DFT (PBEsol) predicts that TiNbVBi [I4/mmm] (+1% biaxial strain in the (100) plane) has a calculated energy band gap of 0.00 eV.
BEEF-vdW predicts that HgAuCuSiSe4 [I-4] has a mean atomic volume of 25.5 Å³/atom.
DFT (PBEsol) gives Sr4Sn4As3P [Cm] (remark: doubtful: the cell and its end members may not have kept one structure) an energy of mixing ΔE_mix (reference states: SrSnAs and SrSnP, both in space group Cmcm) of 5.455 meV per atom.
r2SCAN meta-GGA predicts that RbNaS [P-6m2] has a mean atomic volume of 29.8 Å³/atom. Experiment gives RbNaS (P4/nmm) a volume of 27.78 Å³/atom (diffraction).
r2SCAN meta-GGA predicts that MoZnCdMgO6 [R3] has a mass density of 5.844 g/cc, an average nearest-neighbour interatomic distance of 1.942 Å, an a of 5.271 Å, a unit cell dimension c of 13.96 Å and a mean distance between the molybdenum site and the 6 closest atoms of 1.936 Å.
DD-PBE0+SOC gives copper aluminum diselenide (CuAlSe2) [P42/m] a calculated energy band gap of 4.00 eV. Experimentally, CuAlSe2 (chalcopyrite, I-42d) has a band gap of 2.67 eV (298 K).
r2SCAN+SOC predicts that VCu3S3Se [R3m] (uniaxial strain ∥ [11-20]: +1.5%) has a mean atomic volume of 20.1 Å³/atom.
PET-MAD-S 1.6+D3(BJ) (machine-learned potential) gives IrSeF [R3m] a mean atomic volume of 17.3 Å³/atom.